Computed values

Task: estimate the PET-MAD-S 1.6 (machine-learned potential) result for V5Pt3 in P-4m2.
Answer: formation energy from the elements -0.49 eV per atom

Task: estimate the HSE12 result for α-Rh₂As (remark: without LO-TO splitting).
Answer: highest-frequency Γ mode without LO–TO splitting 253 cm^-1

Task: estimate the DFT (r2SCAN) result for Al2 C1 Ti6 in P4/mmm, no. 123.
Answer: volume per atom 15.4 Å³ per atom

Task: estimate the hybrid DFT (HSE06) result for Ag2CdSnS4 in I-42m.
Answer: calculated band-gap energy 1.34 eV

Q: What does PET-OMat-S (machine-learned potential) give for S2 Se1 Y2 in C2/m, no. 12?
A: The compression modulus is 47 GPa.

Task: estimate the r²SCAN+D3(BJ) result for Br1 Ca1 O1 in C2/m, no. 12.
Answer: volume per atom 21.4 Å³ per atom

Task: estimate the HLE17 result for As1 Bi1 Tl2 in I4̄2d, no. 122.
Answer: calculated band-gap energy 0.00 eV

Q: What does r²SCAN+D3(BJ) give for O2 Sr1 Zn1 in R3̄m, no. 166 (pressure: 12 GPa)?
A: The volume per atom is 16.0 Å³ per atom.
Experimentally, O2 Sr1 Zn1 (Pnma) at ambient pressure has a volume of 13.90 Å³/atom (diffraction).

Q: What does B1WC give for Ge2 Si1 in I4̄m2, no. 119?
A: The calculated band-gap energy is 1.13 eV.

Task: estimate the hybrid DFT (HSE06) result for Cu1 Ga2 Li1 Se4 in I4̄2m, no. 121.
Answer: length of lattice vector a 5.545 Å, c 11.72 Å, ρ 4.846 g/cm3, ⟨dNN⟩ 2.441 Å, shortest Li nearest-neighbour distance 2.483 Å and longest Li bond length in the first coordination shell 2.483 Å

Task: estimate the r²SCAN+rVV10+SOC result for Cl6 In2 La1 Rb1 in R3, no. 146 (-0.8% equibiaxial strain in (101̄0)).
Answer: volume per atom 32.5 Å³ per atom

Task: estimate the MACE-MPA-0 (machine-learned potential) result for Lu2 O4 Sr1 in Fd3̄m, no. 227.
Answer: formation energy from the elements -3.58 eV per atom

Q: What does HSE06+D3(BJ) give for Cl4 Se1 W1 in P1̄, no. 2?
A: The lowest ω_opt(Γ) (< 0 if imaginary) is 39.44 cm^-1.

Task: estimate the DFT (PBEsol) result for ordered Mg₀.₈Zn₀.₂S in R3̄m, no. 166.
Answer: lowest ω_opt(Γ) (< 0 if imaginary) 76.07 cm^-1, orientationally averaged electronic relative permittivity εr,∞ 6.189, long-wavelength refractive index n∞ averaged over polarisation directions 2.488 and ne − no -0.035

Q: What does DFT (PBEsol) give for Ca3MoO6 in R-3?
A: The G_Hill is 50.13 GPa, the VRH-averaged elastic modulus E is 131.4 GPa, the C11 is 198.6 GPa, the C12 is 73.34 GPa and the C13 is 85.22 GPa.

Task: estimate the MGGAC result for TiPt2Se6 in P-3m1 (at 8 GPa).
Answer: density of states within about 0.2 eV of the Fermi energy 0.207 states/eV per atom

Q: What does DFT (PBEsol) give for Hf1 O6 Sc2 Zn1 in R3, no. 146?
A: The C13 is 110.0 GPa, the C33 is 237.1 GPa, the C44 is 58.74 GPa, the νH is 0.334, the longitudinal wave speed cL in a polycrystal is 6.506 km s⁻¹ and the isotropic aggregate VS is 3.248 km s⁻¹.

Task: estimate the hybrid DFT (HSE06) result for Ga1 Zr3 in Pm3̄m, no. 221.
Answer: calculated band-gap energy 0.00 eV

Task: estimate the DFT (PBEsol) result for ScBiS in P4/nmm.
Answer: volume per atom 22.9 Å³ per atom

Q: What does DFT (PBEsol) give for YCoAl2 in Cmcm?
A: The intrinsic resistivity at 300 K is 35.9 micro-ohm cm.

Q: What does evGW0@r²SCAN give for N4 Ti3 in I4̄3d, no. 220 (lattice parameters set to Zr₃N₄ values)?
A: The calculated band-gap energy is 1.10 eV.
Measurements on unstrained N4 Ti3 (phase not stated) find an optical gap of 0.93 eV.

Q: What does DFT (r2SCAN) give for Ca2 Mg1 N2 in C2/m, no. 12 (remark: without LO-TO splitting)?
A: The highest-frequency Γ mode without LO–TO splitting is 572 cm^-1.

Q: What does RPA@r²SCAN give for TiZn in Cmmm?
A: The formation energy from the elements is -0.19 eV per atom.

Q: What does BLYP give for C1 Hf2 N3 Nb2 in P4mm, no. 99?
A: The calculated band-gap energy is 0.00 eV.

Task: estimate the PET-OMat-S (machine-learned potential) result for WC-type MoN in P6̄m2, no. 187 (shear strain of +3.6% between the [112̄0] and [0001] directions) (remark: without LO-TO splitting).
Answer: highest-frequency Γ mode without LO–TO splitting 464 cm^-1

Task: estimate the B3PW91 result for Hg3 Mg3 S4 Se2 in P3m1, no. 156 (lattice parameters set to Cd₃Hg₃S₄Se₂ values).
Answer: calculated lowest direct bandgap 1.137 eV

Q: What does r²SCAN+rVV10 give for F6 Rb1 Rh1 in R3̄m, no. 166?
A: The volume per atom is 15.4 Å³ per atom.

Task: estimate the DFT (r2SCAN) result for Ti3 W1 in Cmcm, no. 63.
Answer: density of states within about 0.2 eV of the Fermi energy 1.408 states/eV per atom

Q: What does DFT-LDA give for Br1 C2 N1 O1 in P1̄, no. 2 (pressure: 4.5 GPa)?
A: The calculated lowest direct bandgap is 2.260 eV.

Q: What does DFT (PBEsol) give for CdCN2 in R-3m (+1.5% uniaxial strain along [11-20])?
A: The volume per atom is 13.1 Å³ per atom.
In experiments on unstrained CdCN2 (R-3m), the volume is 13.10 Å³/atom (diffraction).

Q: What does hybrid DFT (HSE06) give for ordered BeS₀.₅Se₀.₅ in P4̄m2, no. 115?
A: The volume per atom is 15.6 Å³ per atom.

Task: estimate the DFT (r2SCAN) result for AlGa3P4 in P3m1 (+3.6% shear strain between [0001] and [1-100]).
Answer: calculated band-gap energy 1.64 eV